Simulation summary

SbGa2BN4 (Cm), at 5 GPa by PBE+rVV10L => density of states within about 0.2 eV of the Fermi level 0.091 states/eV per atom
alpha-titanium monoxide, -1% biaxial strain in the (001) plane by SevenNet-l3i5 (machine-learned potential) => volume 10.7 Å³ per atom [lab value: unstrained TiO (C2/m): volume = 10.80 Å³/atom (diffraction)]
hexagonal close-packed nickel by PBE => volume 10.9 Å³ per atom [lab value: Ni (Fm-3m): volume = 10.94 Å³/atom (diffraction)]
GaPSe3 (R-3) by HSE06 => calculated band gap 0.00 eV
Li4ZrCO6 (C2) by r²SCAN => density 2.880 g/cm³, mean distance to the nearest neighbour 1.688 Å, lattice constant a 10.20 Å, lattice constant b 5.324 Å, lattice constant c 5.861 Å, β of the conventional cell 124.7 °
AlBSb2 (P-4m2) by r2SCAN0 => calculated smallest direct gap 1.343 eV
ordered ZnS0.5Te0.5 (P3m1) by r²SCAN => lattice constant a 4.077 Å, lattice constant c 13.32 Å, density 5.031 g/cm³, mean distance to the nearest neighbour 2.437 Å
VOF3 (P-421m) by SCAN (remark: doubtful: it includes the strain energy of another functional's geometry) => energy relative to the Pnc2 structure -94.98 meV/atom
WSi3O8 (C2) by PBEsol => lattice constant a 7.904 Å, lattice constant b 6.240 Å, lattice constant c 7.983 Å, density 3.342 g/cm³, mean distance to the nearest neighbour 1.644 Å, β of the conventional cell 91.32 °
In9Co2K (P6/mmm) by LAK (remark: doubtful: it includes the strain energy of another functional's geometry) => formation energy -0.02 eV per atom
rock-salt LiCl (Fm-3m), +1% biaxial strain in the (001) plane by r²SCAN (remark: without LO-TO splitting) => highest zone-center phonon frequency 212 cm⁻¹ [lab value: LiCl (Fm-3m): highest zone-centre phonon = 201 cm⁻¹ (film, far-infrared transmission)]
wurtzite MgS (P63mc) by PBEsol => bulk modulus 55 GPa [lab value: MgS (Fm-3m): bulk modulus = 78.9 GPa (powder, high-pressure equation of state)]
Ti2C (Fd-3m), +3% biaxial strain in the (001) plane by GFN1-xTB (tight binding) => energy relative to the unstrained cell 19.05 meV/atom, mean in-plane stress, positive in tension 7.040 GPa
FeLaSi (P4/nmm), -0.5% uniaxial strain along [110] by PBEsol => volume 19.1 Å³ per atom
BaPbF6 (R-3m) by PBEsol => formation energy -2.71 eV per atom
In2SbBi (P21/m), +1.6% biaxial strain in the (001) plane by PBE => density of states within about 0.2 eV of the Fermi level 0.294 states/eV per atom, mean in-plane stress, positive in tension 0.586 GPa
Ti2NbN3 (P-3m1), -1.2% biaxial strain in the (0001) plane by PBE => density of states within about 0.2 eV of the Fermi level 0.454 states/eV per atom, mean in-plane stress, positive in tension -5.071 GPa
Cd4Mg3ZnTe8 (I-4m2), at 1 GPa by PBEsol => calculated band gap 1.26 eV
AlCu3 (Pmmn), -3% biaxial strain in the (001) plane by PET-OMat-S (machine-learned potential) => energy relative to the unstrained cell 16.86 meV/atom, mean in-plane stress, positive in tension -7.859 GPa
W2Se3S, sheet by PBEsol => lowest optical phonon at the zone centre (negative if imaginary) 103.8 cm⁻¹
NbRu4CrN6 (P-3m1) by PBEsol => net magnetic moment 0.10 μB per atom
Ta (tantalum) (Fm-3m) by PW91 => density of states within about 0.2 eV of the Fermi level 1.241 states/eV per atom, mean Fermi velocity 5.512 10⁵ m/s
CuGaCl4 (Cmmm), at 8 GPa by rev-vdW-DF2 (remark: doubtful: the gap is so narrow that the bands may be inverted) => hole mass (harmonic mean over directions) 1.917 m_e
wurtzite AlSb (P63mc), started as Cmc21 by PBE => density 4.099 g/cm³, mean distance to the nearest neighbour 2.692 Å, lattice constant a 4.389 Å, lattice constant c 7.223 Å, shortest distance from Al to another atom 2.692 Å [lab value: AlSb (F-43m): density = 4.26 g/cm³ (300 K)]
NbTiPb2O6 (P4/mmm) by r²SCAN => density of states within about 0.2 eV of the Fermi level 0.239 states/eV per atom
CuSe (Fm-3m) by PBE+D3(BJ) => density of states within about 0.2 eV of the Fermi level 0.505 states/eV per atom, mean Fermi velocity 8.414 10⁵ m/s, energy relative to the P63/mmc structure -9.60 meV/atom
Y4PO4Cl (P2/m) by MACE-MPA-0 (machine-learned potential) => shear modulus (Hill average) 52.37 GPa, Young's modulus (Hill average) 132.5 GPa, Poisson's ratio (Hill average) 0.265, longitudinal speed of sound in a polycrystal 5.895 km/s, transverse speed of sound in a polycrystal 3.332 km/s, elastic Debye temperature 428.2 K
NbTi4N5 (R-3m) by PET-OMAD-S (machine-learned potential) => lowest optical phonon at the zone centre (negative if imaginary) 121.3 cm⁻¹
SnCdLi2S4 (Pmn2_1) by PET-MAD-S 1.6 (machine-learned potential) => volume 22.8 Å³ per atom [lab value: volume = 22.48 Å³/atom (296 K, diffraction)]
Ru3NiGeSi3 (Pm), on the lattice of Pt3NiGeSi3 by revTPSS => density of states within about 0.2 eV of the Fermi level 0.749 states/eV per atom
TaGaCa2N4 (P4mm) by HSE06@PBE => calculated smallest direct gap 2.456 eV
HgCo2Ti (Fm-3m), on the lattice of TiCo2Sn by LDA (remark: doubtful) => density of states within about 0.2 eV of the Fermi level 0.364 states/eV per atom